First-principles data

According to HSE06, the (100) surface of PbSnSe2 in Cmmm (10.6 Å film) has a calculated VBM–CBM gap of 0.00 eV.
According to DD-RSH-CAM, monoclinic yttrium niobate has a calculated VBM–CBM gap of 6.31 eV. In experiments on YNbO4 (C2/c), the band gap is 4.1 eV (powder, absorption edge and luminescence excitation).
At the WC level, Ca4PS2Cl in I4/mmm shows a calculated VBM–CBM gap of 1.45 eV.
At the r²SCAN+D3(BJ) level, CuAgAl2Te4 in I-4 shows a calculated VBM–CBM gap of 1.65 eV.